When SnMoS2Se2 (space group P-6m2) (+2% biaxial strain in the (0001) plane) is calculated with rev-vdW-DF2, the lowest optical phonon at the zone centre (negative if imaginary) is -56.75 cm⁻¹.
We ran PBE on NbTiGe₂Si₂ (space group C2) ((100) in-plane biaxial strain of +1.6%, no out-of-plane cell relaxation) and found that its mean distance to the nearest neighbour is 2.625 Å, its shortest distance from Ge to its first shell of neighbours is 2.614 Å and its longest distance from Ge to its first shell of neighbours is 3.426 Å.
In the lab, GeSSe (α) shows a density of 4 g/cm³. We ran PBE+D3(BJ) on GeSSe (space group P3m1) and found that its density is 4.897 g/cm³, its mean distance to the nearest neighbour is 2.495 Å, its lattice constant a is 3.500 Å, its lattice constant c is 11.74 Å and its mean distance from the Ge site to its 6 nearest neighbours is 2.495 Å.
We ran PW91 on MgAg₂Sc (space group Fm-3m) ((110) plane strained biaxially by -3.6%) and found that its density of states within about 0.2 eV of the Fermi level is 0.656 states/eV per atom and its mean Fermi velocity is 5.061 10⁵ m/s.
We ran PET-OMat-S (machine-learned potential) on ordered NaTa₀.₅Nb₀.₅O₃ (space group P4/mmm) (under uniaxial strain of -1.5% in the [100] direction) and found that its volume is 13 Å³ per atom.
When Ga₄ScYN₆ (space group Cm) ((001) plane strained biaxially by +1.2%) is calculated with GLLB-SC, the calculated smallest direct gap is 4.001 eV.
We ran MACE-MPA-0 (machine-learned potential) on hcp Ru (space group P63/mmc) (+2.25% shear strain between [0001] and [1-100]) and found that its energy relative to the unstrained cell is 4.119 meV/atom and its shear stress is 4.213 GPa.
When BaCaMg4As4 (space group P2/m) (-0.8% biaxial strain in the (001) plane) is calculated with PET-OMAD-S (machine-learned potential), the volume is 25 Å³ per atom.
When GaLiLa₄O₈ (space group C2/m) is calculated with SevenNet-0+D3(BJ) (machine-learned potential), the bulk modulus is 111 GPa.
We ran r2SCAN+rVV10 on Ga3Al (space group I4/mmm) (at 16 GPa) (remark: doubtful) and found that its mean Fermi velocity is 15.65 10⁵ m/s.
We ran LDA on SbB7P8 (space group Pmm2) and found that its density of states within about 0.4 eV of the Fermi level is 0.229 states/eV per atom.
As measured, unstrained H4FeO2Cl2 (C2/m) has a saturation moment per atom of 0.4722 μB (in a saturating field, 4 K, static-field magnetization). We ran PBEsol+U on H4FeO2Cl2 (space group C2/m) (+1% biaxial strain in the (010) plane) and found that its net moment is 0.4 μB per atom.